Computed values

rhombohedral Zr₃Ge₃N₈ (R3) was studied in MACE-MPA-0 (machine-learned potential), where its atomic volume equals 13.0 Å3/atom.

Within rev-vdW-DF2, monoclinic Mo₄SeTe₇ (Pm) (ε_biax = +1.5% in the (001) plane) (remark: doubtful) is found to have a hole conductivity effective mass (directional harmonic mean) of 1.624 m_e and a total energy per atom referenced to zero strain of 5.081 meV atom⁻¹.

RuCo3Si4 (R3) (+1.5% biaxial strain in the (10-10) plane) was studied in GGA-PBEsol (remark: doubtful), where its total energy per atom referenced to zero strain equals 6.128 meV atom⁻¹.

Within GGA-PBEsol, B2 NiAl (Pm3̄m) is found to have a ρ of 6.069 g/cm3, a mean distance to the closest neighbouring atom of 2.478 Å, a cell parameter a of 2.862 Å and an avg. NN distance at the Ni site (8 neighbors) of 2.478 Å. As measured, NiAl (Pm-3m) has a density of 5.9 g/cm³ (B2, approximate) and a = 2.88 Å.

Within SevenNet-0 (machine-learned potential), rhombohedral Zr₃NbC₄ (R3̄m) (ε_biax = -2% in the (0001) plane) is found to have an atomic volume of 12.4 Å3/atom.

In2GaAsSb2 (Imm2) (+1.5% uniaxial strain along [010]) was studied in GGA-PBE, where its atomic volume equals 32.1 Å3/atom.

orthorhombic Ga₄PAs₃ (Amm2) (ε_biax = -1.5% in the (001) plane) was studied in PBEsol+SOC, where its effective mass of electrons equals 0.06 m_e. In experiments on GaP0.25As0.75 (alloy, F-43m), the electron mass is 0.15 m_e (5.7e+18 carriers per cm³, 300 K, n-type, reflectivity and Faraday rotation).

Within WC, hcp Ag (P6₃/mmc) is found to have an atomic volume of 16.9 Å3/atom. Measurements on Ag (P63/mmc) find a volume of 17.81 Å³/atom (diffraction).